DFT results

We ran r2SCAN on YMnAsO6 (space group P312) and found that its r2SCAN full-QHA average linear CTE at 300 K is 4.6 ppm/K and its percentage of the positive CTE contribution offset by negative-Grüneisen modes at 300 K (r2SCAN) is 0.00 %. When ScAlO3 (space group Pbcn) is calculated with r2SCAN, the r2SCAN full-QHA average linear CTE at 300 K is 3.8 ppm/K and the percentage of the positive CTE contribution offset by negative-Grüneisen modes at 300 K (r2SCAN) is 13 %. When ScAlO3 (Pnma) is measured, the linear thermal expansion coefficient is 9 10⁻⁶/K (283 to 1373 K, high-temperature X-ray powder diffraction). When cubic ScVCrSn (space group F-43m, no. 216) is calculated with r2SCAN, the r2SCAN full-QHA average linear CTE at 300 K is 12.4 ppm/K and the percentage of the positive CTE contribution offset by negative-Grüneisen modes at 300 K (r2SCAN) is 0.00 %. When hexagonal TiTa3Al3 (space group P-6m2, no. 187) is calculated with r2SCAN, the r2SCAN full-QHA average linear CTE at 300 K is 7.9 ppm/K and the percentage of the positive CTE contribution offset by negative-Grüneisen modes at 300 K (r2SCAN) is 0.00 %. When Hf3TaNi2 (space group Fd-3m) is calculated with r2SCAN, the r2SCAN full-QHA average linear CTE at 300 K is 7.8 ppm/K, the percentage of the positive CTE contribution offset by negative-Grüneisen modes at 300 K (r2SCAN) is 0.00 % and the thermal mismatch stress per kelvin on silicon (r2SCAN thermal expansion) is 1.09 MPa/K. We ran r2SCAN on monoclinic AlMoO4 (space group C2/m, no. 12) and found that its r2SCAN full-QHA average linear CTE at 300 K is 4.5 ppm/K, its percentage of the positive CTE contribution offset by negative-Grüneisen modes at 300 K (r2SCAN) is 4 % and its ratio of lattice thermal conductivity to coefficient of linear thermal expansion at 300 K (r2SCAN) is 6.05 MW/m. We ran r2SCAN+rVV10 on tetragonal ZnIn2GeN4 (space group I-4, no. 82) and found that its r2SCAN full-QHA average linear CTE at 300 K is 4.1 ppm/K and its percentage of the positive CTE contribution offset by negative-Grüneisen modes at 300 K (r2SCAN) is 4 %. When orthorhombic YReCo (space group Imma, no. 74) is calculated with r2SCAN, the r2SCAN full-QHA average linear CTE at 300 K is 8.6 ppm/K, the percentage of the positive CTE contribution offset by negative-Grüneisen modes at 300 K (r2SCAN) is 0.00 % and the thermal mismatch stress per kelvin on silicon (r2SCAN thermal expansion) is 1.25 MPa/K.